First-principles data

Compound, Symmetry, Case, Functional, net spin moment [μ_B/atom], observed
MnBi2Te4, #166, "2D sheet, 2-layer", rSCAN, 0.7, -
CoNi2, #164, -, r2SCAN meta-GGA, 1.1, -
CrMnTe2, #123, -, DFT-LDA, 2.1, -
L10 NiFe, -, -, vdW-DF2, 1.6, "Fe0.5Ni0.5 (alloy, Fm-3m): saturation moment per atom 1.65 μB (magnetisation)"
CoNiCu(11-20) surface, #156, 5.0 Å thick layer, GGA-PBE, 0.8, -
2H-VTe2, #194, "2D sheet, layer count 1", rev-vdW-DF2, 0.3, -
TiZr2NbO8, Pmmm, -, revPBE, 0.1, -
PdPt2Co3O6, C2/m, "(010) surface, 8.4 Å film", GGA-PBEsol, 0.1, -
Heusler Ni2MnSn, Fm-3m, "(110) surface, 8.4 Å film", r2SCAN meta-GGA, 1.2, -
MnZn, Pm-3m, -, GGA-PBEsol, 1.4, -
CoNiBr4, #12, -, HSEsol, 0.8, -
L12 Fe3Pt(111) surface, -, 4.3 Å thick layer, GGA-PBE, 2.4, -